Simulation summary

Within r²SCAN, thallium arsenic selenide in R3m is found to have a volume of 30.1 Å³/atom. When it is measured, the volume is 28.50 Å³/atom (diffraction).